γ-gallium selenide (strained +1.5% in shear between [11-20] and [1-100]) was studied in LDA, where its calculated bandgap equals 0.73 eV. Experimentally, unstrained GaSe (R3m) has a band gap of 2.0 eV.
GaPOS<sub>3</sub> [P1, No. 1] was studied in vdW-DF (remark: doubtful), where its hole eff. mass (directional harmonic avg.) equals 1.205 m0.